First-principles data

Compound & Space group & System & lab value & Theory & Remark & Atomic volume [Å^3/atom] \\
\hline
Ir2CoPdSi2 & P3m1 & biaxially strained by -2% in the (0001) plane & - & r2SCAN+rVV10 & - & 12.9 \\
MgZr2Pt9 & P4/mmm & biaxially strained by +1% in the (110) plane & - & HSEsol & - & 15.6 \\
Ca3Ga4Sn2 & C2/m & - & - & PBEsol & - & 24.0 \\
InAlS2 & C2/c & - & - & r2SCAN & - & 24.8 \\
magnesium boron nitride (Mg3BN3) & P4/mmm & - & Mg3BN3 (P63/mmc): volume = 12.46 Å³/atom (diffraction) & LDA & - & 10.3 \\
CaAg2Si2 & I4/mmm & -1.2% biaxial strain in the (100) plane & - & vdW-DF-C09 & - & 18.6 \\
C13H6S12 & P-1 & - & volume = 15.35 Å³/atom (150 K, diffraction) & PET-MAD-S 1.6+D3(BJ) (machine-learned potential) & doubtful: it relaxed to a cell whose proportions differ from the given one's by over 8% & 14.7 \\
BiInSe3 & R3m & - & - & r2SCAN+D4 & - & 27.4 \\